Calculated properties

[r2SCAN] hexagonal WSi2 (space group P6222): elastic stiffness c44 = 155.3 GPa, Poisson's ratio (Voigt–Reuss–Hill average) = 0.218, longitudinal sound velocity vl (polycrystalline) = 6.780 km s⁻¹, shear sound speed (polycrystalline) = 4.071 km s⁻¹, Debye characteristic temperature from elastic data = 565.1 K [lab value: WSi2 (I4/mmm): Poisson's ratio = 0.15 (single crystal, ultrasonic pulse echo at room temperature), Debye temperature = 625 K (single crystal, from elastic constants, from pulse-echo elastic constants at room temperature)]
[PBEsol] NiCuPb2 (space group P-3m1): density of electronic states g(E) within roughly 0.2 eV on either side of the Fermi level = 0.539 states/eV per atom, mean magnitude of the group velocity on the Fermi surface = 7.197 10⁵ m/s, isotropic shear modulus μ (Hill approximation) = 34.47 GPa, VRH Young's modulus = 91.43 GPa, elastic stiffness c11 = 120.6 GPa, elastic stiffness c12 = 68.50 GPa
[PBEsol] AuSrP (space group P63/mmc), at the lattice parameters of SrAuAs: lowest Γ-point phonon frequency excluding acoustic modes (imaginary reported as negative) = 50.79 1/cm
[DD-r2SCANH] 10H-ZnS (space group P63mc), +1.5% biaxial strain in the (11-20) plane, other dimensions held: calculated min. direct gap = 3.775 eV [lab value: ZnS (sphalerite, F-43m): band gap = 3.8 eV (p-type)]